Calculated properties

Within DFT-r2SCAN, orthorhombic AlCoRu in Cmcm (+1.6% (001) biaxial strain) is found to have a unit cell dimension a of 4.284 Å, a lattice parameter b of 8.837 Å, a lattice parameter c of 4.184 Å, a calculated density of 7.841 g/cm^3, a mean nearest-neighbour (NN) spacing of 2.470 Å and a shortest Co–neighbor distance in the first coordination shell of 2.466 Å.

tetragonal Y8Si5C in I-4 (-1.2% (001) biaxial strain) was studied in DFT-r2SCAN, where its unit cell dimension a equals 8.480 Å, its lattice parameter c equals 8.902 Å, its calculated density equals 4.481 g/cm^3, its mean nearest-neighbour (NN) spacing equals 2.711 Å, its shortest Y–neighbor distance in the first coordination shell equals 2.537 Å and its d_max from Y to its first coordination shell equals 3.615 Å.

ZrSiC2 in P63mc (-1.5% biaxial strain in the (0001) plane) was studied in DFT-HSE06, where its unit cell dimension a equals 3.253 Å, its lattice parameter c equals 11.29 Å, its calculated density equals 4.602 g/cm^3, its mean nearest-neighbour (NN) spacing equals 1.961 Å, its shortest C–neighbor distance in the first coordination shell equals 1.893 Å and its d_max from C to its first coordination shell equals 2.098 Å.

cubic Al2PtLi in Fm-3m was studied in DFT-PBEsol, where its unit cell dimension a equals 6.037 Å, its calculated density equals 7.728 g/cm^3 and its mean nearest-neighbour (NN) spacing equals 2.614 Å. When it is measured, a = 5.991 Å (diffraction).

Within DFT-r2SCAN, rhombohedral ZnCaPH in R-3m is found to have a unit cell dimension a of 4.005 Å, a lattice parameter c of 28.64 Å, a calculated density of 3.442 g/cm^3 and a mean nearest-neighbour (NN) spacing of 2.125 Å.

Within DFT-r2SCAN, orthorhombic B5N4P in Imm2 is found to have a unit cell dimension a of 2.691 Å, a lattice parameter b of 13.60 Å, a lattice parameter c of 3.802 Å, a calculated density of 3.368 g/cm^3 and a mean nearest-neighbour (NN) spacing of 1.608 Å.

monoclinic Ac4Se3STe2 in Cm (-0.5% [010] uniaxial strain) was studied in DFT-PBEsol, where its unit cell dimension a equals 18.03 Å, its lattice parameter b equals 4.941 Å, its lattice parameter c equals 8.636 Å, its calculated density equals 7.036 g/cm^3, its mean nearest-neighbour (NN) spacing equals 3.069 Å and its shortest S–neighbor distance in the first coordination shell equals 2.934 Å.

monoclinic AgNCO in P21/m was studied in r2SCAN+D3(BJ), where its unit cell dimension a equals 3.295 Å, its lattice parameter b equals 6.152 Å, its lattice parameter c equals 5.608 Å, its calculated density equals 4.385 g/cm^3, its mean nearest-neighbour (NN) spacing equals 1.422 Å and its conventional unit cell angle β equals 93.02 deg. As measured, it has a = 5.474, b = 6.378, c = 3.417 Å (neutron powder diffraction, on the paper's own axes) and a density of 4 g/cm³ (cyanate).

Within DFT-r2SCAN, cubic CuNiTe in F-43m (at 10 GPa) is found to have a unit cell dimension a of 5.685 Å, a calculated density of 9.032 g/cm^3, a mean nearest-neighbour (NN) spacing of 2.462 Å, a shortest Te–neighbor distance in the first coordination shell of 2.462 Å, a d_max from Te to its first coordination shell of 2.462 Å and a change in cell volume of -7.058 %.

Within DFT-r2SCAN, tetragonal AlGa2NP2 in I-4m2 (-3% [001] uniaxial strain) is found to have a unit cell dimension a of 3.685 Å, a lattice parameter c of 14.90 Å, a calculated density of 3.979 g/cm^3, a mean nearest-neighbour (NN) spacing of 2.189 Å, a shortest P–neighbor distance in the first coordination shell of 2.305 Å and a d_max from P to its first coordination shell of 2.309 Å.

Within DFT-r2SCAN, tetragonal AlGa2N3 in I-4m2 (at 2.5 GPa) is found to have a unit cell dimension a of 3.143 Å, a lattice parameter c of 13.30 Å, a calculated density of 5.268 g/cm^3, a mean nearest-neighbour (NN) spacing of 1.913 Å, a shortest Al–neighbor distance in the first coordination shell of 1.887 Å and a d_max from Al to its first coordination shell of 1.887 Å.

Within DFT-PBEsol, cubic Li3SH in Pm-3m is found to have a unit cell dimension a of 3.765 Å, a calculated density of 1.677 g/cm^3 and a mean nearest-neighbour (NN) spacing of 2.038 Å. In experiments on it, a = 3.852 Å (cubic antiperovskite, 300 K, synchrotron powder XRD).

Within DFT-PBEsol, chalcopyrite AlCuTe2 (at 1.5 GPa) is found to have a unit cell dimension a of 5.949 Å, a lattice parameter c of 11.85 Å, a calculated density of 5.475 g/cm^3, a mean nearest-neighbour (NN) spacing of 2.551 Å, a shortest Te–neighbor distance in the first coordination shell of 2.529 Å and a d_max from Te to its first coordination shell of 2.618 Å. Measurements on AlCuTe2 (chalcopyrite, I-42d) at ambient pressure find a = 5.96, c = 11.77 Å (298 K) and a density of 5.5 g/cm³.

cubic CuPd2Mg in Fm-3m was studied in DFT-r2SCAN, where its unit cell dimension a equals 6.104 Å, its calculated density equals 8.781 g/cm^3 and its mean nearest-neighbour (NN) spacing equals 2.643 Å.

triclinic MnTi4Zr in P-1 was studied in DFT-r2SCAN, where its unit cell dimension a equals 4.479 Å, its lattice parameter b equals 5.312 Å, its lattice parameter c equals 5.503 Å, its calculated density equals 5.556 g/cm^3, its mean nearest-neighbour (NN) spacing equals 2.561 Å and its mean bond length at the Zr site for 14-fold coordination equals 3.016 Å.

Within DFT-r2SCAN, WMo3C4 in Pmm2 is found to have a unit cell dimension a of 2.823 Å, a lattice parameter b of 5.822 Å, a lattice parameter c of 5.042 Å, a calculated density of 10.41 g/cm^3 and a mean nearest-neighbour (NN) spacing of 2.190 Å.

tetragonal MoZnO4 in I41/a (at 4 GPa) was studied in DFT-r2SCAN, where its unit cell dimension a equals 4.785 Å, its lattice parameter c equals 11.19 Å, its calculated density equals 5.840 g/cm^3, its mean nearest-neighbour (NN) spacing equals 1.827 Å, its shortest O–neighbor distance in the first coordination shell equals 1.787 Å and its d_max from O to its first coordination shell equals 1.787 Å. Measurements on MoZnO4 (P-1) at ambient pressure find a density of 4.34 g/cm³.

Within DFT-r2SCAN, monoclinic K2N2Cl in C2/m is found to have a unit cell dimension a of 7.500 Å, a lattice parameter b of 4.232 Å, a lattice parameter c of 8.012 Å, a calculated density of 2.005 g/cm^3, a mean nearest-neighbour (NN) spacing of 2.184 Å and a mean bond length at the K site for 8-fold coordination of 3.011 Å.

Within HSE06+D3, monoclinic HgTeS2 in C2/m is found to have a unit cell dimension a of 7.841 Å, a lattice parameter b of 3.806 Å, a lattice parameter c of 7.170 Å, a calculated density of 6.437 g/cm^3, a mean nearest-neighbour (NN) spacing of 2.452 Å and a mean bond length at the S site for 3-fold coordination of 2.574 Å.

orthorhombic PbI2 in Cmc21 was studied in r2SCAN+rVV10, where its unit cell dimension a equals 4.562 Å, its lattice parameter b equals 7.895 Å, its lattice parameter c equals 14.13 Å, its calculated density equals 6.016 g/cm^3, its mean nearest-neighbour (NN) spacing equals 3.235 Å and its mean bond length at the I site for 3-fold coordination equals 3.236 Å. As measured, PbI2 (P-3m1) has a density of 6.2 g/cm³ (300 K).

trigonal Ga2ZnPt2 in P-3m1 was studied in DFT-r2SCAN, where its unit cell dimension a equals 4.223 Å, its lattice parameter c equals 5.228 Å, its calculated density equals 12.23 g/cm^3 and its mean nearest-neighbour (NN) spacing equals 2.518 Å.

C in Fd-3m (-2.4% uniaxial strain along [111]) was studied in DFT-r2SCAN, where its unit cell dimension a equals 3.535 Å, its calculated density equals 3.614 g/cm^3, its mean nearest-neighbour (NN) spacing equals 1.508 Å, its shortest C–neighbor distance in the first coordination shell equals 1.508 Å, its d_max from C to its first coordination shell equals 1.538 Å and its mean strain normal to the load axis equals 0.123 %. Experiment gives unstrained C (diamond, Fd-3m) a = 3.567 Å (natural diamond) and a density of 3.52 g/cm³ (natural).

Within DFT-r2SCAN, wurtzite ZnTe (-1.5% [11-20] uniaxial strain) is found to have a unit cell dimension a of 4.314 Å, a lattice parameter c of 7.116 Å, a calculated density of 5.646 g/cm^3, a mean nearest-neighbour (NN) spacing of 2.636 Å, a shortest Zn–neighbor distance in the first coordination shell of 2.636 Å and a d_max from Zn to its first coordination shell of 2.649 Å. As measured, unstrained ZnTe (cubic, F-43m) has a density of 5.72 g/cm³ (298 K). As measured, unstrained ZnTe (wurtzite, P63mc) has a = 4.31, c = 7.09 Å (298 K).

rhombohedral TlCs3F4 in R3m (+2% (0001) biaxial strain) was studied in DFT-HSE06, where its unit cell dimension a equals 8.716 Å, its lattice parameter c equals 10.19 Å, its calculated density equals 5.048 g/cm^3, its mean nearest-neighbour (NN) spacing equals 2.730 Å, its shortest Tl–neighbor distance in the first coordination shell equals 2.431 Å and its d_max from Tl to its first coordination shell equals 2.431 Å.